Computed values

When BaCr₂As₂ in I4/mmm is calculated with r2SCAN meta-GGA, the net magnetic moment μ is 0.00 Bohr magnetons per atom.
When SrY2ZnO5 in P4/ncc is calculated with r2SCAN+rVV10, the theoretical density is 5.87 g cm⁻³, the decomposition energy (negative if stable) is 36 meV per atom and the cohesion energy is 6.16 eV per atom.
We ran r2SCAN+U on Li₂NiMn₃O₈ in P4₃32 and found that its heat of formation is -1.97 eV per atom.
We ran r2SCAN+U on PdTiO₂ in R3̄m and found that its net magnetic moment μ is 0.00 Bohr magnetons per atom.
We ran r2SCAN+U on zincblende MnO and found that its heat of formation is -1.97 eV per atom. Measurements on MnO (cubic, Fm-3m) find a formation enthalpy of -385.1 kJ/mol (298 K).
We ran r2SCAN meta-GGA on NaLi₄Sc₆Cr₃O₆(CO₃)₁₀ in P3̄ and found that its heat of formation is -2.32 eV per atom.
When ordered Ta₀.₂₅Nb₀.₇₅BeB in Pmm2 is calculated with r2SCAN meta-GGA, the theoretical density is 7.46 g cm⁻³, the decomposition energy (negative if stable) is -4 meV per atom, the cohesion energy is 6.32 eV per atom and the Fermi-level density of states is 0.05 per eV per atom.
We ran r2SCAN+U+rVV10 on FeZrF7 in P4/mbm and found that its max. atomic moment is 4.04 μB, its net magnetization is 0.00 T and its lowest energy among non-FM spin configurations, referenced to FM is -74 meV per magnetic atom.
We ran r2SCAN meta-GGA on YIn₃O₃ in P2₁/m (non-spin-polarized) and found that its heat of formation is -2.02 eV per atom.
When Ti₂TaC in P2₁/m is calculated with r2SCAN meta-GGA, the net magnetic moment μ is 0.00 Bohr magnetons per atom.
We ran r2SCAN meta-GGA on Mo2CoSn in Pnma and found that its computed band-gap energy is 0.00 eV.
When CsEu2F7 in Fd-3m is calculated with the Hubbard-I limit (on PBEsol, with multiplets scaled to measurement), the valence-band-to-4f charge-transfer energy is 4.86 eV and the Hubbard-I lanthanide valency is 3.
When Fe₃Sc₂GaO₉ (101̄0) in P3̄c1 is calculated with r2SCAN+U, the E_surf is 1.18 J/m².
When V6Mo13N20 in P-31m is calculated with r2SCAN meta-GGA, the average volume per atom is 9.9 Å³/atom.
When LiMg₈Mn₂ScV₃O₁₅ in Cm is calculated with r2SCAN+U, the decomposition energy (negative if stable) is 39 meV per atom.
When HfCrAs in Pnma is calculated with GGA-PBEsol, the bulk modulus is 162 GPa.
When BaCO₃ (101̄1) in P6̄2m is calculated with r2SCAN meta-GGA (remark: perhaps lowered by a distortion), the E_surf is 0.28 J/m².
We ran r2SCAN+rVV10 on MnSnS₂ in Pm and found that its heat of formation is -0.78 eV per atom.
When FrBiPo₂ in R3̄m is calculated with r2SCAN+rVV10, the net magnetic moment μ is 0.00 Bohr magnetons per atom.
When Cd₃CoCr₈S₁₆ in P6₃mc is calculated with HSE06 hybrid DFT, the computed Eg (direct) is 2.13 eV.
We ran r2SCAN+U on OsVO₄ in I4₁md and found that its net magnetic moment μ is 0.00 Bohr magnetons per atom.
We ran HSE06 hybrid DFT on La5P3Te in Cm and found that its max. atomic moment is 0.05 μB and its net magnetization is 0.01 T.
We ran r2SCAN meta-GGA on Ti₂MoFe₆ in P3m1 and found that its bulk modulus is 160 GPa.
We ran r2SCAN meta-GGA on YZnGaO₄ in Pnma and found that its theoretical density is 5.40 g cm⁻³, its decomposition energy (negative if stable) is 59 meV per atom and its cohesion energy is 5.40 eV per atom.